Simulation summary

With revTPSS, we obtain for N3 Nb2 in Pnma a crystal density of 7.58 g/cc and a N(E_F) of 0.26 per eV per atom.

Calculations on the (0 0 1) surface plane of As1 Sb1 Se3 in Pnma with r²SCAN yield an ionization potential of 5.35 eV.

With GGA-PBEsol, we obtain for the (0001) surface plane of Ag17 As1 Pt9 in R3m a surface energy per unit area of 1.06 J/m2.

With r²SCAN, we obtain for the (1 1 2) surface plane of Al2 Ba6 O10 in I4/m a surface energy per unit area of 0.58 J/m2.

With r²SCAN+rVV10 with independent particles and G0W0's gap, at long wavelengths, we obtain for Ba1 Cs2 O7 P2 in P2_1/c (gap: G0W0, wavelength: 589, thickness: 500) a zero-frequency IPA refractive index n(0) of 1.58 and a static birefringence Δn (IPA) of 0.022.

With r²SCAN+rVV10, we obtain for O12 Sr4 Ti1 Zr3 in P-1 a magnetization M of 0.00 μB per atom.

With r²SCAN, we obtain for Al1 Sc4 Tl1 in P-6m2 a shear modulus of elasticity of 42 GPa and a Young's modulus E of 105 GPa.

Calculations on Cu6 Si2 Th1 in P4/mmm with r²SCAN yield an atomic volume of 14.3 Å3/atom.

Calculations on ordered Zr0.25Ti0.75 in P6_3/mmc with r²SCAN yield an elongation of the crystal's equilibrium form of 1.05, a Wulff shape flatness of 1, a percentage of total facet area from the dominant form in the equilibrium morphology of 29.8 %, a weighted surface energy of the Wulff shape of 2.01 J/m2, a formation energy of a 5 nm nanoparticle of 0.337 eV per atom and a degree of sphericity of the equilibrium crystal habit of 0.97.

With r²SCAN, we obtain for the (210) surface of Ba4GeAs4 in P-43n (remark: may be polar) a surface energy per unit area of 0.59 J/m2.

With HSE, we obtain for Li1 Ni2 O4 in Imma an atomic volume of 9.1 Å3/atom.

Calculations on O9 Sc4 Sr3 in R3 with r²SCAN yield a shear modulus of elasticity of 63 GPa and a Young's modulus E of 163 GPa.

Calculations on thortveitite-type Mg2As2O7 with HSE yield an enthalpy of formation of -1.94 eV per atom.

Calculations on Ca1 Ni2 Sn1 in P6_3/mmc with r²SCAN yield a crystal density of 5.82 g/cc, a formation energy ΔE_cp relative to the most competing phases of 49 meV/atom, a cohesive energy of 3.97 eV per atom and a N(E_F) of 0.53 per eV per atom.

Calculations on K1 Li1 S2 Zn1 in I-4m2 with r²SCAN yield an atomic volume of 20.5 Å3/atom.

With HSE, we obtain for orthorhombic MnGeN2 a theoretical E_g^dir of 3.18 eV.

Calculations on Li at an interstitial site (Li_{i}) in O6 Sc3 Y1 in P2_1/m with a hydrogen-like model (on r²SCAN's band mass) (remark: a hydrogen-like estimate) yield a donor energy level below the bottom of the conduction band of 0.04 eV and a distance of the deepest charge transition level from the closer band edge of 0.04 eV.

Calculations on C2 Ti1 W1 in R-3m with r²SCAN yield a crystal density of 10.42 g/cc, a formation energy ΔE_cp relative to the most competing phases of 109 meV/atom, a cohesive energy of 7.47 eV per atom and a N(E_F) of 0.29 per eV per atom.

Calculations on F6 Pb1 Zn1 in R-3 with r²SCAN+rVV10 yield an atomic volume of 13.2 Å3/atom. Experimentally, F6 Pb1 Zn1 (R-3) has a volume of 13.86 Å³/atom (diffraction).

Calculations on Al2 Ge1 Mn3 in Cmmm with r²SCAN yield an atomic volume of 13.9 Å3/atom.

Calculations on Se4 Sn1 Zr1 in Imm2 with the study of doping limits (r²SCAN+rVV10, against HSE06's band edges) yield a VBM-referenced Fermi energy at the hole-doping limit of -0.35 eV.

With r²SCAN, we obtain for the (1 0 3) surface plane of Ag16 B15 Cd1 Se32 in I-4 a surface energy per unit area of 0.28 J/m2.

With r²SCAN, we obtain for S4 V3 in P6_3/m a maximum local magnetic moment of 1.71 Bohr magnetons, a μ_0M of 0.00 T, a modulus of the electron spin polarization P(E_F) of 0.00 % and a FM stabilisation energy against the most favourable competing order of -119 meV per magnetic atom.

With r²SCAN, we obtain for Be35 Pd1 Se36 in Cm an atomic volume of 18.1 Å3/atom.